Q: What does LAK give for tetragonal Ba3Cs4Mg10P10 [I4/mmm, No. 139]?
A: The magnetic moment is 0.00 μB/atom.

Q: What does DFT-HSE06 give for hexagonal AuBaBi [P63/mmc, No. 194]?
A: The calculated band gap is 0.00 eV.

Q: What does DFT-PBE give for Ba2CaWO6 [Fm-3m]?
A: The density is 6.51 g/cm³, the energy above competing phases is -54 meV/atom and the cohesive energy is 6.09 eV/atom.

Q: What does DFT-HSE06 give for palmierite-type Ba3Nb2O8 [R-3m, No. 166]?
A: The magnetic moment is 0.00 μB/atom.

Task: estimate the r²SCAN+rVV10 result for rhombohedral Ba3GeSe [R3c, No. 161].
Answer: formation energy -1.22 eV/atom

Task: estimate the r²SCANh result for beta-Be3N2.
Answer: calculated band gap 4.74 eV
In experiments on Be3N2 (Ia-3), the band gap is 3.8 eV (film, ellipsometry).

Q: What does DFT-r2SCAN give for monoclinic As2GaLiSr [P2/m, No. 10]?
A: The calculated band gap is 0.30 eV.

Q: What does r²SCAN+D4 give for monoclinic Cl2Zr [C2/m, No. 12]?
A: The formation energy is -1.92 eV/atom.
Experimentally, Cl2Zr (phase not stated) has a formation enthalpy of -120 kcal/mol, or -1.73 eV/atom (single crystal, 298.15 K).

Q: What does DD-r²SCANH with spin-orbit coupling give for monoclinic Cl8NbSi [C2/m, No. 12]?
A: The excess of the least direct gap over the band gap by DD-r2SCANH is 0.00 eV.

Q: What does r²SCAN+U give for Ba2CrO4 [C2/m]?
A: The volume is 17.1 Å³/atom.
In experiments on Ba2CrO4 (Pna21), the volume is 16.76 Å³/atom (diffraction).

Q: What does DFT-r2SCAN give for tetragonal FeNNi [P4/mmm, No. 123]?
A: The largest atomic moment is 2.65 μB, the magnetisation is 1.15 T and the size of the spin polarisation at Fermi level is 24 %.

Task: estimate the DFT-HSE06 result for β-GaSe [P63/mmc, No. 194].
Answer: calculated least direct gap 1.88 eV
Experiment gives it a smallest direct gap of 1.97 eV (powder, diffuse reflectance).

Task: estimate the DFT-r2SCAN result for rhombohedral Ba2Cr2N5 [R-3m, No. 166] (remark: the magnetic order is undecided).
Answer: magnetic moment 0.06 μB/atom

Task: estimate the DFT-HSE06 result for double perovskite Ba2O6PrTa [C2/m, No. 12].
Answer: volume 16.0 Å³/atom

Q: What does DFT-r2SCAN give for CuGa2PN4 [I-4]?
A: The volume is 10.4 Å³/atom.

Task: estimate the DFT-HSE06 result for tetragonal FeO2Tl [I-42d, No. 122].
Answer: formation energy -1.30 eV/atom

Q: What does DFT-PBE give for cubic Fe3Si [Fm-3m, No. 225]?
A: The largest atomic moment is 2.53 μB, the magnetisation is 1.33 T, the size of the spin polarisation at Fermi level is 20 % and the lead of parallel spins over the best other order is 51 meV per magnetic atom.
Experiment gives Fe3Si (Fm-3m) an ordered moment of 2.2 μB (DO3, for Fe, Fe [B] site, 8 Fe neighbours) and a saturation magnetisation of 1.24 T.

Q: What does DFT-r2SCAN give for orthorhombic Co3Ir2Mn3Zr2 [Imm2, No. 44]?
A: The volume is 14.6 Å³/atom.

Task: estimate the r²SCAN+U fit to orders, Monte Carlo result for rhombohedral MnO3Tc [R3c, No. 161].
Answer: Néel temperature by the fit to orders 444 K

Q: What does r²SCAN+rVV10 give for trigonal Cl6Cs2CuIn [P-3m1, No. 164]?
A: The magnetic moment is 0.00 μB/atom.

Q: What does DFT-PBE give for hexagonal perovskite Cl3CsV?
A: The calculated least direct gap is 1.63 eV.

Q: What does DFT-r2SCAN give for orthorhombic CaF6Th [Cmme, No. 67]?
A: The magnetic moment is 0.00 μB/atom.

Task: estimate the DFT-HSE06 result for HfZrO2 [P-6].
Answer: calculated least direct gap 0.21 eV

Task: estimate the DFT-r2SCAN result for rhombohedral CsF6IW [R3m, No. 160].
Answer: density 3.90 g/cm³, energy above competing phases 65 meV/atom and cohesive energy 4.29 eV/atom

Task: estimate the DFT-PBE result for tetragonal B4EuNi2Ru2 [P-4, No. 81].
Answer: formation energy -0.40 eV/atom

Task: estimate the r²SCAN+D4 result for Si3H3OBr7·H2O [P1].
Answer: formation energy -0.89 eV/atom

Task: estimate the DFT-r2SCAN result for LiVH4 [P4/mmm] (no spin).
Answer: volume 6.4 Å³/atom

Task: estimate the r²SCAN0 result for rhombohedral AlF6Lu [R-3, No. 148].
Answer: calculated least direct gap 10.98 eV, density 4.56 g/cm³ and energy above competing phases 28 meV/atom

Q: What does DFT-r2SCAN give for MgZr2Si2 [P4/mbm]?
A: The magnetic moment is 0.00 μB/atom.

Task: estimate the r²SCAN+U result for orthorhombic AlBCoO4 [Imma, No. 74].
Answer: largest atomic moment 2.53 μB, magnetisation 0.00 T and lead of parallel spins over the best other order -15 meV per magnetic atom

Task: estimate the DFT-HSE06 result for PbHfO3 [Imma].
Answer: calculated least direct gap 3.32 eV, density 10.35 g/cm³ and energy above competing phases 46 meV/atom
In the lab, PbHfO3 (perovskite, Pbam) shows a band gap of 3.4 eV (optical measurement).

Q: What does DFT-r2SCAN give for orthorhombic AlGaSc2 [Amm2, No. 38] (remark: the magnetic order is undecided)?
A: The magnetic moment is 0.00 μB/atom.